Calculations on the (011) surface plane of MgNiIr in Imma with RPBE yield a ΔE_CO* (RPBE) of -2.53 eV.
With r2SCAN, we obtain for Mn2FeAl3 in P4/mmm (remark: the magnetic order is undecided) a maximum local magnetic moment of 2.83 μ_B, a saturation magnetic polarisation Js of 0.44 T, an absolute value of the spin polarization at EF of 7 % and an energy gain of the FM state over the most stable alternative spin configuration of -39 meV per magnetic atom.
With r2SCAN+rVV10, we obtain for vanadium monotelluride in P4/nmm a volume of 25.4 Å³/atom. In experiments on VTe (P63/mmc), the volume is 20.61 Å³/atom (diffraction).
With an optimally tuned hybrid (PBE-based, with a spin-orbit correction), we obtain for Rb2CdSnTe4 in I-42m a calculated Eg^dir − Eg (optimally tuned hybrid) of 0.53 eV.
With r2SCAN, we obtain for a neutral S vacancy in Sc3Se2S in Immm (S-rich) a defect formation enthalpy ΔHf of 4.71 eV.
With r2SCAN+rVV10, we obtain for InSn3Bi in P2_1/m a density of 7.84 g/cm^3, an energy relative to competing phases of 130 meV per atom, a cohesive energy of 3.00 eV atom⁻¹ and a D(EF) of 0.46 per eV per atom.
With r2SCAN+rVV10, we obtain for Nb5Te8 in C2/m a density of 7.41 g/cm^3, an energy relative to competing phases of 33 meV per atom, a cohesive energy of 4.67 eV atom⁻¹ and a D(EF) of 0.30 per eV per atom.
With r2SCAN+rVV10, we obtain for Sc4Sb3Te in P6_3/mmc a calculated band-gap energy of 0.00 eV.
With r2SCAN, we obtain for TaRhSi in Pnma a net magnetic moment μ of 0.00 Bohr magnetons per atom.
Calculations on Cs2NaAsBr6 in Fm-3m with r2SCAN+rVV10 yield a volume of 33.1 Å³/atom.
Calculations on α-molybdenum disilicide in I4/mmm with r2SCAN yield an elongation of the crystal's equilibrium form of 1.07, a flatness of the equilibrium crystal habit of 1, a largest {hkl} Wulff area fraction of 27 %, an area-weighted mean surface energy from the Wulff construction of 2.39 J m⁻², a formation energy of a 5 nm nanoparticle of -0.222 eV atom⁻¹ and a degree of sphericity of the equilibrium crystal habit of 0.96.
Calculations on the (011) surface plane of HfVW in Imma with r2SCAN yield an E_surf of 2.85 J m⁻².
Calculations on the (111) surface of BaTm2Te4 in Pnma with r2SCAN+rVV10 yield an E_surf of 0.72 J m⁻².
Calculations on Mg2GaAsN4 in Pmn21 with r2SCAN yield a hole polaron level above the VBM of 0.63 eV and an EST (hole) of 0.26 eV.
Calculations on the (10-14) surface plane of Sc2NS in R-3m with the study of adsorption in HSE06 (starting from r2SCAN's structures) yield a hybrid-DFT (HSE06) adsorption energy for *H of -0.18 eV, a hybrid-DFT (HSE06) adsorption energy for *Cl of -2.15 eV and a HSE06 adsorption energy difference ΔE_H* − ΔE_Cl* of 1.96 eV.
With r2SCAN, we obtain for Fe3Ni2 in I4/mmm a modulus of elasticity in shear of 52 GPa and a modulus of elasticity of 142 GPa. Measurements on Fe0.60Ni0.40 (alloy, Fm-3m) find a shear modulus of 72 GPa (paramagnetic-state modulus).